We ran GW (G0W0@r2SCAN) on TaO2F (Imma) and found that its calculated band-gap energy is 5.04 eV. In experiments on TaO2F (perovskite-type with empty A site, Pm-3m), the band gap is 4.1 eV (powder, diffuse reflectance).